Calculated properties

Calculations on LiIn4AlSe3S5 [R3m] with r2SCAN+rVV10 yield a volume of 22 Å³ per atom.
With r2SCANh, we obtain for RbMn4O8 [Cm] a volume of 11 Å³ per atom.
With DFT-r2SCAN, we obtain for Cs7B12H12 [Pm-3] a volume of 26 Å³ per atom.
Calculations on Zr2SiN4 [Fd-3m] with DFT-r2SCAN yield a volume of 12 Å³ per atom.
With DFT-HSE06, we obtain for Pb4CuSe4Br [P3m1] a volume of 28 Å³ per atom.
Calculations on CaSb2O4 [P4_2/mbc] with DFT-r2SCAN yield a volume of 19 Å³ per atom.
With DFT-PBEsol, we obtain for Ca7Si16O39 [R3] a volume of 16 Å³ per atom.
Calculations on KBeP [Pnma] with r2SCAN+rVV10 yield a volume of 22 Å³ per atom.
Calculations on Be2VN3 [Cmc21] with r2SCANh yield a volume of 9 Å³ per atom.
With DFT-r2SCAN, we obtain for MnFeS2 [P-3m1] a volume of 16 Å³ per atom.
Calculations on Mg2Hf2OHF13 [P1] with r2SCAN+rVV10 yield a volume of 13 Å³ per atom.
Calculations on Ti2O3(TeO3) [P1] with r2SCAN+rVV10 yield a volume of 13 Å³ per atom.
With r2SCAN+rVV10, we obtain for Ga3Mo4Se10S [P321] a volume of 22 Å³ per atom.
Calculations on O-form P2O5 with DFT-r2SCAN yield a volume of 13 Å³ per atom. Measurements on P2O5 (Fdd2) find a volume of 12.45 Å³/atom (diffraction).
With r2SCAN+rVV10, we obtain for InTe2 [P-3m1] a volume of 30 Å³ per atom.
Calculations on Na2BaGa2O2N2 [P4_2/m] with DFT-r2SCAN yield a volume of 14 Å³ per atom.